Calculated properties

Q: What does PBEsol give for In₄AsSb₃ [P4̄m2]?
A: The mean atomic volume is 33.0 Å³/atom.

Q: What does revPBE give for MgZnF₄ [Cmmm] ((001) plane strained biaxially by -0.75%)?
A: The computed band gap is 4.89 eV.

Task: estimate the RPBE result for MnFeNi₂ [I4̄m2].
Answer: magnetization M 1.85 μB/atom

Task: estimate the PBE+U result for Cr₂MnSbO₆ [R3].
Answer: formation energy per atom -2.05 eV atom⁻¹

Q: What does r2SCAN give for C40 tantalum disilicide?
A: The near-Fermi-level density of states (DOS, window half-width ≈ 0.2 eV) is 0.330 states/eV per atom, the G_VRH is 157.0 GPa, the Young's modulus (Voigt–Reuss–Hill average) is 371.8 GPa, the energy relative to the P6422 phase is 0.00 meV atom⁻¹, the Poisson's ratio (Voigt–Reuss–Hill average) is 0.184 and the polycrystalline longitudinal sound velocity is 6.673 km s⁻¹.
When TaSi2 (P6222) is measured, the shear modulus is 151 GPa (295 K, resonant ultrasound spectroscopy), the Young's modulus is 359 GPa (295 K, resonant ultrasound spectroscopy) and the Poisson's ratio is 0.19 (295 K, resonant ultrasound spectroscopy).

Task: estimate the PBEsol result for wurtzite InN [P63mc].
Answer: elastic stiffness c44 47.45 GPa, Poisson's ratio (Voigt–Reuss–Hill average) 0.325, empirically estimated Vickers hardness 8.105 GPa, polycrystalline longitudinal sound velocity 5.471 km s⁻¹, transverse wave speed c_T in a polycrystalline solid 2.789 km s⁻¹ and Debye temperature Θ_D from the average sound velocity 373.2 K
Experimentally, InN (P63mc) has a nanoindentation hardness of 8.8 GPa (295 K, nanoindentation on the basal faces) and a Debye temperature of 660 K (298 K). Experimentally, InN (P63mc) has a C44 of 55 GPa (film, grazing-incidence inelastic x-ray scattering).

Q: What does PBEsol give for AlSc₂N₃ [Immm] (remark: without LO-TO splitting)?
A: The highest optical phonon frequency at Γ is 624 cm^-1.

Q: What does PW91 give for Co4N [Pm-3m] (on the lattice of Mn4N)?
A: The near-Fermi-level density of states (DOS, window half-width ≈ 0.2 eV) is 1.321 states/eV per atom, the near-E_F spin polarization is -79.27 % and the maximum local spin moment is 1.899 Bohr magnetons.
In the lab, Co4N (Pm-3m) shows an ordered moment of 1.48 μB (film, for Co, 300 K, XMCD).

Task: estimate the rigid-ion Morse (force field) result for ilmenite-type ZnSiO3 [R-3].
Answer: mean atomic volume 9.1 Å³/atom
In experiments on ZnSiO3 (C2/c), the volume is 11.05 Å³/atom (diffraction).

Task: estimate the PBE result for MgHg₃Ge₂Se₈ [C2] (+1.6% biaxial strain in (001), no Poisson relaxation).
Answer: average nearest-neighbor distance 2.500 Å, d_min(Mg–first shell) 2.635 Å and first-shell Mg bond distance (max.) 2.639 Å

Q: What does PBEsol give for B20 ruthenium monosilicide ((001) plane strained biaxially by +2.4%)?
A: The E_strained − E_unstrained is 13.62 meV atom⁻¹ and the mean biaxial stress (tension positive) is 6.966 GPa.

Task: estimate the PBEsol result for SrCaO₂ [P4/mmm].
Answer: elastic stiffness c33 203.1 GPa, elastic stiffness c44 63.42 GPa, Poisson's ratio (Voigt–Reuss–Hill average) 0.231, polycrystalline longitudinal sound velocity 6.663 km s⁻¹, transverse wave speed c_T in a polycrystalline solid 3.941 km s⁻¹ and Debye temperature Θ_D from the average sound velocity 523.6 K

Task: estimate the PBE result for NaLuAg8Sb4 [C2/m].
Answer: computed band gap 0.00 eV

Q: What does r2SCAN give for a two-dimensional (2D) nanosheet of molybdenum diselenide?
A: The electron affinity (EA) is 4.07 eV.

Task: estimate the MACE-MPA-0 (machine-learned potential) result for HgV₂S₄ [Fd3̄m].
Answer: polycrystalline longitudinal sound velocity 4.582 km s⁻¹, transverse wave speed c_T in a polycrystalline solid 2.303 km s⁻¹ and Debye temperature Θ_D from the average sound velocity 282.5 K

Task: estimate the LDA result for a sheet of Bi2Te2Se (+0.75% biaxial strain in its plane).
Answer: E_vac − E_VBM 5.62 eV

Q: What does PBE+D3(BJ) give for Ta₃ReS₈ [P6̄m2] (at 1.5 GPa)?
A: The unit-cell parameter a is 3.267 Å, the unit-cell edge length c is 23.27 Å, the density ρ is 7.612 g/cm³, the average nearest-neighbor distance is 2.438 Å and the average Ta-site bond length (6 nearest neighbors) is 2.455 Å.

Task: estimate the GFN1-xTB (tight binding) result for zinc-blende indium phosphide (under uniaxial strain of -2.25% in the [110] direction) (remark: without LO-TO splitting).
Answer: highest optical phonon frequency at Γ 339 cm^-1
In the lab, unstrained InP (zinc blende (B3), F-43m) shows a highest zone-centre phonon of 306.9 cm⁻¹ (confocal micro-Raman).

Task: estimate the r2SCAN result for Zn₃Fe₄O₆F₆ [I4̄2m].
Answer: magnetization M 0.00 μB/atom

Task: estimate the PBE result for La₂Y₃LuO₉ [Cm] ((100) plane strained biaxially by -2%).
Answer: E_strained − E_unstrained 9.267 meV atom⁻¹ and mean biaxial stress (tension positive) -4.984 GPa

Task: estimate the PBE+D3(BJ) result for AlB₂As₃ [P3̄m1].
Answer: unit-cell parameter a 3.362 Å, unit-cell edge length c 19.78 Å, density ρ 4.689 g/cm³, average nearest-neighbor distance 2.082 Å, d_min(Al–first shell) 2.117 Å and first-shell Al bond distance (max.) 2.117 Å

Q: What does PBE give for Ba₂ZrTiO₆ [Pmm2] (at 4 GPa)?
A: The electron effective mass is 0.75 mₑ.

Q: What does PBEsol give for GeSi11 [C2]?
A: The hole effective mass (harmonic mean over directions) is 0.198 mₑ.

Q: What does PBEsol give for LiAu₂ [P6/mmm]?
A: The near-Fermi-level density of states (DOS, window half-width ≈ 0.2 eV) is 0.260 states/eV per atom and the average band velocity magnitude at E_F is 11.72 10⁵ m/s.